First-principles data

[DFT (LDA)] PbCdI4 (space group P3m1), +2.4% biaxial strain in the (0001) plane: calculated E_gap = 1.8 eV
[SCAN] hexagonal PTa (space group P-6m2, hexagonal): calculated E_gap = 0.0 eV; vs observed: PTa (I41md): band gap 0 eV (metallic, no gap)
[PBE0] SnGe2C3 (space group Imm2), on the lattice of SnSi2C3: calculated E_gap = 2.7 eV
[hybrid DFT (HSE06)] orthorhombic ordered Ge0.75Si0.25O2 (space group Cmmm, orthorhombic): calculated E_gap = 3.8 eV
[HSE03] trigonal PtS4Sn (space group P-3m1, trigonal), using the SnPtSe4 cell parameters: calculated E_gap = 0.9 eV
[DFT (PBE)] tetragonal N5Ti3VZr (space group I4mm, tetragonal): calculated E_gap = 0.0 eV
[DFT (PBE)] tetragonal AlNW (space group P4/nmm, tetragonal), using the TaAlN cell parameters: calculated E_gap = 0.0 eV
[HSE06@PBE] WMo3S5Se3 (space group Pm), +3% uniaxial strain along [010], other dimensions held: calculated E_gap = 1.2 eV
[hybrid DFT (HSE06)] monoclinic GeN2OSi (space group Cm, monoclinic), -0.75% isotropic strain within the (100) plane: calculated E_gap = 5.4 eV
[revPBE] tetragonal HfO6SnSr2 (space group P4/mmm, tetragonal), external pressure of 4.5 GPa: calculated E_gap = 2.8 eV
[HSE06@PBE] Na2KS3 (space group Amm2), +0.75% uniaxial strain along [100]: calculated E_gap = 2.2 eV
[hybrid DFT (HSE06)] orthorhombic Al2O6ScY (space group Imm2, orthorhombic): calculated E_gap = 5.6 eV
[HSE06@PBE] AlAsO4 (space group P3121), on the lattice of AlPO4: calculated E_gap = 6.3 eV
[HSEsol] cubic ordered Al0.25In0.75N (space group P-43m, cubic): calculated E_gap = 1.4 eV
[DFT (PBEsol)] rhombohedral ordered In1.5Ga0.5O3 (space group R3, rhombohedral), +2% isotropic strain within the (0001) plane: calculated E_gap = 1.1 eV
[DFT (PBEsol)] Ba2TiSnO6 (space group P4/mmm): calculated E_gap = 1.8 eV
[TPSS] trigonal BaCs2S4Zr (space group P-3m1, trigonal): calculated E_gap = 0.0 eV
[DFT (LDA)] tetragonal O2Zr (space group P42/nmc, tetragonal), uniaxial [110] strain of +2%, laterally clamped: calculated E_gap = 3.8 eV; vs observed: unstrained O2Zr (tetragonal, P42/nmc): band gap 5.8 eV
[r2SCAN0] trigonal ordered Hg0.5Zn0.5Se (space group P3m1, trigonal), external pressure of 1.5 GPa: calculated E_gap = 1.2 eV
[rSCAN] tetragonal Al2AsCTl (space group P4mm, tetragonal) (remark: doubtful: so small a gap may close between the k-points): calculated E_gap = 0.1 eV
[HSE06@PBE] hexagonal AlInO5Zn2 (space group P63/mmc, hexagonal), (0001) plane strained biaxially by +2%, remaining dimensions unchanged: calculated E_gap = 3.2 eV
[r2SCAN+rVV10] monoclinic Mo2NbSi8Ti (space group Pm, monoclinic): calculated E_gap = 0.0 eV
[rSCAN] orthorhombic MoSi6W2 (space group C222, orthorhombic), external pressure of 5 GPa: calculated E_gap = 0.0 eV
[PBE0@PBE] LaYNb2O8 (space group C2), +6.75% shear strain between [100] and [010]: calculated E_gap = 6.3 eV